Crystal & Space group & Method & Formation energy from the elements [eV/atom] & measured \\
\hline
tetragonal Co3Fe2Mn & P4/mmm, No. 123 & r²SCAN & -0.23 & - \\
KFe4Si3O12 & P1 & r²SCAN+U & -2.35 & - \\
orthorhombic CaF5Sb & Pbcm, No. 57 & r²SCAN & -3.23 & - \\
CuAlSeS & I212121 & r²SCAN & -0.85 & - \\
hexagonal NPtV2 & P63/mmc, No. 194 & r²SCAN & -0.94 & - \\
orthorhombic AsS3Sb & Pnma, No. 62 & r²SCAN+rVV10 & -0.21 & - \\
Ti3Se & Cmcm & r²SCAN & -0.70 & - \\
orthorhombic Ge5Ti6 & Ibam, No. 72 & r²SCAN & -0.71 & formation enthalpy = -771.1 kJ/mol (powder, 298 K, Knudsen effusion mass spectrometry) \\